DFT results

Experimentally, unstrained FeSi (cubic FeSi (B20), P213) has a smallest direct gap of 0.07 eV (single crystal, 7 K, spectroscopic ellipsometry). Calculations on epsilon-FeSi [#198] ((110) plane strained biaxially by -4.5%, remaining dimensions unchanged) with HSEsol yield a computed minimum direct band gap of 1.378 eV.

With HSE06, we obtain for Pb3Mg2S5 [I4/mmm] (on the lattice of Pb3Cd2S5) a computed minimum direct band gap of 1.294 eV.

Calculations on ordered CuAl$_{0.5}$In$_{0.5}$O$_2$ [#166] with HSE06 yield a computed minimum direct band gap of 3.058 eV, a G$_{VRH}$ of 50.34 GPa, a Young's modulus (Voigt–Reuss–Hill average) of 136.2 GPa, a C$_{11}$ of 209.5 GPa, a C$_{12}$ of 92.13 GPa and a C$_{13}$ of 102.6 GPa.

With PBEsol, we obtain for InLaBi$_2$O$_6$ [#146] a computed minimum direct band gap of 3.002 eV.

Calculations on SrZnF4 [I41/a] (+1% biaxial strain in the (100) plane) with HSE06 yield a computed minimum direct band gap of 7.546 eV and a median energy of optical excitations of 16.20 eV.

Calculations on CaIn2Te4 [I422] with HSE06 yield a computed minimum direct band gap of 1.696 eV and a hole effective mass (harmonic mean over directions) of 0.275 m_0.

With HSE06, we obtain for AlSc$_3$O$_6$ [#146] a computed minimum direct band gap of 6.348 eV and a median energy of optical excitations of 10.17 eV.

With r²SCAN+D3(BJ), we obtain for TaOI$_3$ [#12] a computed minimum direct band gap of 1.270 eV.